First-principles data

Q: What does LDA give for ordered Ba0.5Sr0.5Te (P4/mmm)?
A: The calculated smallest direct gap is 1.350 eV.

Task: estimate the r²SCAN result for Ba3O3S4V2 (P63).
Answer: lattice constant a 10.16 Å, lattice constant c 5.996 Å, density 4.272 g/cm³ and mean distance to the nearest neighbour 2.252 Å
Experiment gives it a = 10.166, c = 5.931 Å (293 K, diffraction).

Q: What does LDA give for C6H6N2OS2 (P21) (remark: doubtful)?
A: The mean electron effective mass is 7.37 electron masses.

Q: What does r²SCAN give for HLaS (P-6m2) (at 9 GPa)?
A: The hole mass (harmonic mean over directions) is 0.431 m_e.

Q: What does LDA give for C4TaZr4 (I4/m)?
A: The density of states within about 0.2 eV of the Fermi level is 0.476 states/eV per atom.

Task: estimate the HSE result for Au2Pb3 (P63/mmc) (-0.5% biaxial strain in the (0001) plane).
Answer: volume 27.0 Å³ per atom

Task: estimate the mBEEF result for Fe6PdPt (Fm-3m).
Answer: formation energy -0.14 eV per atom

Q: What does PBEsol+SOC give for B2 MnNi (Pm-3m) (-0.5% biaxial strain in the (001) plane)?
A: The net magnetic moment is 2.14 μB per atom.

Task: estimate the PET-MAD-S 1.6 (machine-learned potential) result for HfIr3Y2 (P4/mmm).
Answer: bulk modulus 147 GPa

Task: estimate the HSEsol result for Ba2MnTeO6 (Fm-3m).
Answer: calculated band gap 1.78 eV

Task: estimate the r²SCAN result for ScInS2 (R-3m).
Answer: bulk modulus 53 GPa

Q: What does PET-MAD-S 1.6 (machine-learned potential) give for Br6CdCs2Pd (I4/mmm) (remark: without LO-TO splitting)?
A: The highest zone-center phonon frequency is 230 cm⁻¹.

Task: estimate the r²SCAN+D3(BJ) result for ruthenium(VIII) oxide (C2/c) (+1% biaxial strain in the (001) plane).
Answer: volume 14.8 Å³ per atom

Q: What does GGA-PBEsol give for ZrCo5NiGe6 (Cmm2)?
A: The density of states within about 0.4 eV of the Fermi level is 0.723 states/eV per atom, the spin polarisation near the Fermi level is 1.36 % and the largest spin moment on one atom is 0.127 μB.

Task: estimate the GFN1-xTB (tight binding) result for BGa4P5 (I-4m2).
Answer: shear modulus (Hill average) 42.76 GPa, Young's modulus (Hill average) 109.1 GPa, elastic constant C11 143.1 GPa, elastic constant C12 37.24 GPa, elastic constant C13 59.14 GPa and elastic constant C33 131.9 GPa

Task: estimate the GGA-PBEsol result for CuAlSnSe4 (I-4).
Answer: onset of strong absorption (10 per μm) 1.310 eV, reflectance at 589 nm 27.88 %, refractive index at 589 nm 3.093, extinction coefficient at 589 nm 0.634, refractive index at 193 nm 1.726 and extinction coefficient at 193 nm 2.193

Task: estimate the WC result for CuMnP2Y (I-4m2) (remark: not the ground state).
Answer: net magnetic moment 0.35 μB per atom

Q: What does HSE12s give for N2V2WZr (Pmma) (remark: doubtful: it includes the strain energy of another functional's geometry)?
A: The energy relative to the P4mm order is -61.02 meV/atom.

Q: What does GGA-PBEsol give for Hf6NiAs2 (P-62m)?
A: The formation energy is -0.72 eV per atom.

Q: What does r²SCAN give for Cu2AlIn5P4S4 (I-42m)?
A: The mean electron effective mass is 0.11 electron masses.

Q: What does r²SCAN give for Al3Rh4Sc (Pmmm)?
A: The volume is 14.0 Å³ per atom.

Task: estimate the PBEsol+DMFT result for Ni2TaTi (P4/mmm).
Answer: largest lasting moment of a d shell in the paramagnet 0.259 μB, largest instantaneous moment of a d shell 1.647 μB and mass enhancement of the quasiparticles 1.262

Task: estimate the AM05 result for C7Cr3Ta4 (R3) (spins parallel).
Answer: net magnetic moment 0.31 μB per atom

Task: estimate the SevenNet-0 (machine-learned potential) result for IrO3Y4 (Cmmm).
Answer: formation energy -2.18 eV per atom

Q: What does r²SCAN+rVV10 give for HgCN2 (P21/c) (at 4 GPa)?
A: The mean electron effective mass is 0.51 electron masses.

Task: estimate the r²SCAN result for NNbTa (Cm) (+0.75% biaxial strain in the (001) plane).
Answer: volume 13.5 Å³ per atom

Q: What does r²SCAN give for CSiTiW (R3m) (+2.4% biaxial strain in the (0001) plane)?
A: The calculated band gap is 0.00 eV.

Q: What does HSE give for Al3Fe4Mn (P4/mmm) (+1% uniaxial strain along [001])?
A: The net magnetic moment is 1.89 μB per atom.

Task: estimate the rVV10 result for C7H8Se (P21).
Answer: lowest optical phonon at the zone centre (negative if imaginary) 30.18 cm⁻¹

Task: estimate the r²SCAN result for ZrW2 (P63/mmc) (on the lattice of TiW2).
Answer: mean distance to the nearest neighbour 2.749 Å and mean distance from the Zr site to its 16 nearest neighbours 3.118 Å

Task: estimate the SevenNet-0 (machine-learned potential) result for Cs2I6U (P-3m1) (remark: doubtful: the cell may not be fully relaxed).
Answer: volume 52.3 Å³ per atom

Q: What does MACE-MPA-0 (machine-learned potential) give for VCrPt6 (P-6m2)?
A: The bulk modulus is 233 GPa.